DFT results

When the Pb_{i}^× defect in ordered PbSe0.25Te0.75 [Pm, #6] (32-atom cell) is calculated with optB88-vdW, the computed gap between filled and empty levels is 0.000 eV. When the (010) surface of Sr2PdIn2 [C2/m] (8.8 Å film) is calculated with HSE, the computed band gap is 0.00 eV. When Sc3CoCu2 [Cmmm] is calculated with AM05 (remark: doubtful: it includes the strain energy of another functional's geometry), the formation energy is -0.27 eV per atom. When uranium borocarbide(100) surface [Cmcm, #63] (5.4 Å film) is calculated with PBEsol+SOC, the work function is 3.63 eV. We ran r²SCAN on rubidium calcium chloride(100) surface [I4/mcm, #140] (3.7 Å film) and found that its electron affinity is 1.78 eV. When SiAs2 (Pa-3) is measured, the volume is 18.21 Å³/atom (diffraction). When orthorhombic silicon diarsenide is calculated with rVV10, the volume is 24.0 Å³ per atom. We ran r2SCAN+D3(BJ) on V substituting for Ta in TaPt2Se6 [P-3m1] (1 in 4) and found that its substitution energy is -0.47 eV. We ran PET-OMat-S (machine-learned potential) on In1 Mg2 Rh3(110) surface [P4/mmm, #123] (8.9 Å film) and found that its surface energy is 1.38 J/m². When Au2 Cu3 In1(10-10) surface [P-62m, #189] (4.2 Å film) is calculated with PET-OMat-S (machine-learned potential), the surface energy is 1.04 J/m². When a neutral Zn vacancy (site 1 of 3) in Zr4NbZn5 [P4/mmm] (40-atom cell, from the pure elements) is calculated with r²SCAN, the formation energy is 1.90 eV. We ran sX-LDA on Ac1 Cs1 S1 Se1(11-20) surface [R3m, #160] (6.7 Å film) and found that its computed band gap is 2.24 eV. When BaInAs [Pnma] is calculated with r2SCAN-L, the computed band gap is 0.00 eV. When Sn1 V5(100) surface [Cmmm, #65] (8.7 Å film) is calculated with r2SCAN+D3(BJ), the work function is 4.82 eV. We ran vdW-DF3-opt1 on SnPbGeBr6 [P312] and found that its volume is 32.2 Å³ per atom. We ran HSE on ordered Mg0.4Cd0.4Hg0.2Te(100) surface [Imm2, #44] (9.2 Å film) and found that its surface energy is 0.25 J/m². We ran GGA-PBEsol on Nb2 Te3(010) surface [C2/m, #12] (7.3 Å film) and found that its surface energy is 0.88 J/m².